DFT results

With vdW-DF3-opt2, we obtain for OTi (P-62m) a volume per atom of 10.3 Å³/atom. Experiment gives OTi (Fm-3m) a volume of 9.11 Å³/atom (diffraction).
Calculations on AgLi4 (I4/m) with MS-PBEl yield an E_f of -0.13 eV/atom.
Calculations on Ba2Cd (I4/mmm) with DFT-r2SCAN yield a mass per unit volume of 4.528 g cm⁻³, an avg. NN distance rNN of 3.630 Å, a cell parameter a of 4.284 Å, a c-axis lattice parameter of 15.47 Å and an average nearest-neighbor distance around Cd (CN = 8) of 3.630 Å. When it is measured, a = 4.272, c = 15.2 Å (diffraction).
With DFT-PBEsol, we obtain for As2ScSm (R-3m) a mass per unit volume of 6.314 g cm⁻³, an avg. NN distance rNN of 2.793 Å, a cell parameter a of 4.007 Å, a c-axis lattice parameter of 19.59 Å and an average nearest-neighbor distance around As (CN = 6) of 2.834 Å.
With DFT-HSE06, we obtain for AsAu4K2P (Pc) (m/n superlattice, m = 2, n = 2) (remark: doubtful) a volume per atom of 32.6 Å³/atom.
With DFT (LDA), we obtain for bcc Pd a volume per atom of 14.3 Å³/atom. Experiment gives Pd (Fm-3m) a volume of 14.75 Å³/atom (diffraction).
Calculations on Cu3Pt (R-3m) with DFT-r2SCAN yield a density of states within about 0.4 eV of the Fermi energy of 0.323 states/eV per atom.
Calculations on NiGe (P6/mmm) with DFT-PBEsol yield a density of states within about 0.4 eV of the Fermi energy of 0.615 states/eV per atom.
Calculations on Ag2Al3CuW2 (P4mm) with DFT-r2SCAN yield a volume per atom of 15.1 Å³/atom.
Calculations on MoPdPt (Cmmm) (m/n superlattice, m = 1, n = 1) with SG4 yield a volume per atom of 14.8 Å³/atom.
Calculations on Fe3NiPd2Pt2 (I4mm) (m/n superlattice, m = 1, n = 1) with rVV10 yield an E_f of -0.10 eV/atom.
With PET-MAD-S 1.6 (machine-learned potential), we obtain for Ca2Mg2N6NbTa (C2) (m/n superlattice, m = 1, n = 1) a B0 of 131 GPa.